Computed values

1. monoclinic Sn<sub>2</sub>OBr<sub>2</sub> (C2/m, no. 12): r2SCAN+rVV10 b-axis hole mass m<sub>h</sub>,b 0.19 m_0, hole band mass in a direction inclined at 16° to [001] 1.8 m_0, m* of holes at 16° from the normal to (100) 10 m_0
2. rhombohedral FrRb<sub>2</sub>Au<sub>3</sub>Sb<sub>2</sub> (R-3m, no. 166): r2SCAN+rVV10 effective hole mass parallel to the ab plane 0.67 m_0, hole effective mass along [001] 0.34 m_0
3. orthorhombic TlTeF<sub>5</sub> (Pnma, no. 62): r2SCAN+rVV10 b-axis hole mass m<sub>h</sub>,b 1.9 m_0, m<sub>h</sub>* along a 3.3 m_0, hole effective mass along [001] 3.7 m_0
4. monoclinic C<sub>12</sub>H<sub>9</sub>N<sub>2</sub>O<sub>5</sub>PV (P2<sub>1</sub>/m, no. 11): r2SCAN+rVV10 b-axis hole mass m<sub>h</sub>,b 6.2 m_0
5. CdTe (P42/mnm): r2SCAN+rVV10 effective hole mass parallel to the ab plane 0.92 m_0, hole effective mass along [001] 1.0 m_0 [measured: CdTe (F-43m): hole mass 0.72 mₑ (of the heavy hole); CdTe (zincblende, F-43m): hole mass 0.66 m_e]
6. hexagonal Li<sub>2</sub>Ba<sub>2</sub>BiP (P-6m2, no. 187): r2SCAN+rVV10 effective hole mass parallel to the ab plane 0.33 m_0, hole effective mass along [001] 0.92 m_0
7. rhombohedral Li<sub>2</sub>ReO<sub>3</sub> (R-3c, no. 167): DFT-r2SCAN effective hole mass parallel to the ab plane 2.4 m_0, hole effective mass along [001] 0.97 m_0
8. monoclinic PbCo<sub>2</sub>Cl<sub>6</sub> (C2/m, no. 12): r2SCAN+U+rVV10 hole mass 22° off [101] 4.0 m_0, b-axis hole mass m<sub>h</sub>,b 5.0 m_0, hole mass 8° off [10−1] 7.0 m_0
9. VMoO5 (Cm): r2SCAN+U b-axis hole mass m<sub>h</sub>,b 1.5 m_0, hole band mass in a direction inclined at 3° to [001] 5.6 m_0
10. rhombohedral RbMnP<sub>3</sub>O<sub>9</sub> (R3, no. 146): r2SCAN+U hole effective mass along [001] 16 m_0
11. LiMgBeH5 (C2/c): DFT-r2SCAN m<sub>h</sub>* (14° from a) 0.73 m_0, hole eff. mass (14° from ab-plane normal) 1.8 m_0, b-axis hole mass m<sub>h</sub>,b 1.8 m_0
12. rhombohedral Al<sub>3</sub>Sn(BO<sub>3</sub>)<sub>4</sub> (R32, no. 155): DFT-r2SCAN effective hole mass parallel to the ab plane 7.8 m_0, hole effective mass along [001] 9.9 m_0
13. orthorhombic Tl<sub>2</sub>CuMnS<sub>4</sub> (Fddd, no. 70): DFT-r2SCAN m<sub>h</sub>* along a 0.34 m_0, b-axis hole mass m<sub>h</sub>,b 1.2 m_0
14. monoclinic C<sub>2</sub>H<sub>14</sub>N<sub>2</sub>Nd<sub>2</sub>O<sub>16</sub>S<sub>4</sub> (P2<sub>1</sub>/c, no. 14): r2SCAN+rVV10 hole effective mass along [001] 8.5 m_0, b-axis hole mass m<sub>h</sub>,b 36 m_0
15. triclinic V<sub>4</sub>O<sub>3</sub>F<sub>9</sub> (P1, no. 1): r2SCAN+U b-axis hole mass m<sub>h</sub>,b 1.7 m_0
16. Rb2TlNiF6 (R-3): r2SCAN+U effective hole mass parallel to the ab plane 1.4 m_0
17. CsUO2(NO3)3 (R-3c): DFT-r2SCAN hole effective mass along [001] 34 m_0
18. orthorhombic KSbClF<sub>3</sub> (Pbca, no. 61): DFT-r2SCAN m<sub>h</sub>* along a 8.0 m_0, b-axis hole mass m<sub>h</sub>,b 8.9 m_0
19. orthorhombic AuInSnS<sub>3</sub> (Cmcm, no. 63): DFT-r2SCAN b-axis hole mass m<sub>h</sub>,b 0.27 m_0, hole effective mass along [001] 0.61 m_0, m<sub>h</sub>* along a 0.99 m_0
20. monoclinic Na<sub>2</sub>MnSc<sub>2</sub>S<sub>6</sub> (C2/m, no. 12): DFT-r2SCAN b-axis hole mass m<sub>h</sub>,b 0.39 m_0, m<sub>h</sub>* along a 0.68 m_0, m<sub>h</sub>* (⊥ ab plane) 17 m_0
21. monoclinic Li<sub>4</sub>BeBr<sub>6</sub> (Cc, no. 9): r2SCAN+rVV10 m<sub>h</sub>* (2° from a) 0.99 m_0, b-axis hole mass m<sub>h</sub>,b 2.5 m_0, hole eff. mass (2° from ab-plane normal) 12 m_0
22. monoclinic Rb<sub>2</sub>Sn<sub>3</sub>Br<sub>8</sub> (C2/m, no. 12): r2SCAN+rVV10 b-axis hole mass m<sub>h</sub>,b 2.0 m_0, hole eff. mass (26° from ab-plane normal) 8.8 m_0, hole mass 4° off [10−1] 16 m_0
23. monoclinic Cs<sub>2</sub>Ag<sub>2</sub>PuTe<sub>4</sub> (C2/m, no. 12): r2SCAN+rVV10 b-axis hole mass m<sub>h</sub>,b 0.51 m_0, m<sub>h</sub>* along a 2.7 m_0
24. rhombohedral Sr(PF<sub>6</sub>)Cl (R3m, no. 160): DFT-r2SCAN effective hole mass parallel to the ab plane 36 m_0, hole effective mass along [001] 32 m_0
25. orthorhombic C<sub>12</sub>H<sub>12</sub>CdO<sub>6</sub> (C222<sub>1</sub>, no. 20): r2SCAN+rVV10 m<sub>h</sub>* along a 1.3 m_0, hole effective mass along [001] 9.0 m_0
26. monoclinic AsOF (Cc, no. 9): r2SCAN+rVV10 hole band mass in a direction inclined at 2° to [001] 1.1 m_0, m* of holes at 2° from the normal to (100) 2.0 m_0, b-axis hole mass m<sub>h</sub>,b 21 m_0
27. monoclinic Li<sub>2</sub>NiGaO<sub>4</sub> (P2/m, no. 10): r2SCAN+U m<sub>h</sub>* (19° from a) 0.68 m_0, b-axis hole mass m<sub>h</sub>,b 2.3 m_0, hole eff. mass (19° from ab-plane normal) 2.7 m_0
28. Ba3As2 (P-3m1): r2SCAN+rVV10 effective hole mass parallel to the ab plane 1.5 m_0, hole effective mass along [001] 0.21 m_0
29. Bi7Ti4TaO21 (C2): DFT-r2SCAN hole effective mass along [001] 3.0 m_0, b-axis hole mass m<sub>h</sub>,b 3.6 m_0
30. C12H18IN (P21): r2SCAN+rVV10 b-axis hole mass m<sub>h</sub>,b 8.0 m_0, hole band mass in a direction inclined at 10° to [001] 17 m_0, m* of holes at 10° from the normal to (100) 43 m_0
31. Rb2MnI2Cl4 (I4/mmm): r2SCAN+U+rVV10 effective hole mass parallel to the ab plane 3.6 m_0, hole effective mass along [001] 0.22 m_0
32. monoclinic RbFeSe<sub>2</sub> (C2/c, no. 15): r2SCAN+rVV10 hole band mass in a direction inclined at 13° to [001] 0.63 m_0, b-axis hole mass m<sub>h</sub>,b 1.0 m_0, m* of holes at 13° from the normal to (100) 4.7 m_0